- BaSrTiSnO6 (Pmmm): MACE-MPA-0 (machine-learned potential) mean atomic volume 13.4 Å3/atom
- SnZnCl6, two-dimensional structure: PBEsol minimum optical phonon frequency ω_min at the Γ point (imaginary modes negative) 65.30 cm-1
- Sn5ZnO6 (P4mm): LDA (remark: doubtful: it includes the strain energy of another functional's geometry) E_f -1.47 eV/atom
- Al7Cu4CoIr4 (Cmm2): r²SCAN calculated E_g 0.00 eV
- Nb2Ta2TiN5 (C2/m), biaxial ε_∥ = +0.5%, (001) plane: SevenNet-l3i5 (machine-learned potential) elastic strain energy 0.696 meV atom⁻¹, mean in-plane stress σ_∥ (positive = tensile) 2.105 GPa
- Sr2TiVTe6 (P-3m1): PBEsol net spin moment 0.10 μ_B/atom
- Ga5BAs6 (Cm): HSE03 calculated minimum vertical band gap 0.940 eV
- Ga5InAs5Sb (P3m1): MACE-MPA-0 (machine-learned potential) bulk modulus B_0 53 GPa
- CsCl-type CoSi: PBE density of states within about 0.2 eV of the Fermi energy 0.855 states/eV per atom, electron spin polarization in an energy window around E_F -56.06 %, largest local spin magnetic moment μ_spin 0.582 μB, relative total energy (P213 phase taken as zero) 209.8 meV atom⁻¹
- Ru9NbTaTi (P4mm): PBE mean atomic volume 14.6 Å3/atom
- ZnHgSTe (Pmm2), ε_biax = +1.6% in the (001) plane, all other strains zero: Stillinger-Weber (force field) elastic strain energy 5.987 meV atom⁻¹, mean in-plane stress σ_∥ (positive = tensile) 2.177 GPa
- wurtzite ZnS: revPBE+D3 minimum optical phonon frequency ω_min at the Γ point (imaginary modes negative) 53.84 cm-1
- MoSeTe, two-dimensional structure, strained +1.2% along both in-plane axes: r²SCAN nearest-neighbor distance averaged over all atoms 2.604 Å, thickness between the outermost atoms 3.594 Å, minimum first-shell distance around Se 2.539 Å, d_max from Se to its first coordination shell 2.558 Å
- NaSbF4 (R-3m): PET-MAD-S 1.6 (machine-learned potential) elastic stiffness constant C44 29.39 GPa
- TiNi4SiO8 (F-43m), +1.6% uniaxial deformation along [001]: PBE net spin moment 0.57 μ_B/atom
- SiO2 (P6222): Vashishta (force field) (remark: without LO-TO splitting) highest optical phonon frequency at Γ 592 cm-1; vs lab value: SiO2 (P42/mnm): highest zone-centre phonon = 966.2 cm⁻¹ (Raman)
- Ge2ZrSnO6 (P4/mmm): PBE (remark: doubtful) directionally averaged hole effective mass (harmonic mean) 1.599 m_e
- Ti2AgNaRb2O6 (C2): PBEsol (remark: doubtful) directionally averaged hole effective mass (harmonic mean) 4.061 m_e
- Ti2ZrPb3O9 (P4mm), -0.5% uniaxial deformation along [001]: LDA directionally averaged hole effective mass (harmonic mean) 0.481 m_e
- Co3NiSi8 (Pmmm), +3% biaxial strain in the (001) plane, other dimensions held: PBEsol (remark: doubtful: the average over energy may be far from the value at the Fermi level itself, and can even change the other way) density of states within about 0.4 eV of the Fermi energy 0.296 states/eV per atom
- Nb2Fe2Zn2O9 (Cc): PBE+U E_f -2.29 eV/atom
- MnGeN2 (P3m1), ε_biax = +2% in the (0001) plane, all other strains zero: PBE (remark: not the ground state; doubtful) density of states within about 0.2 eV of the Fermi energy 0.596 states/eV per atom, electron spin polarization in an energy window around E_F 8.13 %, elastic strain energy 1.458 meV atom⁻¹
- Ga4Pt4YLa (P4mm), ε_biax = +2% in the (001) plane, all other strains zero: PBEsol nearest-neighbor distance averaged over all atoms 2.658 Å, minimum first-shell distance around Ga 2.445 Å, d_max from Ga to its first coordination shell 2.582 Å
- NiAgSn2Al2 (P-6m2): PET-OMat-S (machine-learned potential) Hill shear modulus 9.43 GPa, E_VRH 26.99 GPa, elastic stiffness constant C11 98.97 GPa, elastic stiffness constant C12 86.45 GPa, elastic stiffness constant C13 41.32 GPa, elastic stiffness constant C33 74.61 GPa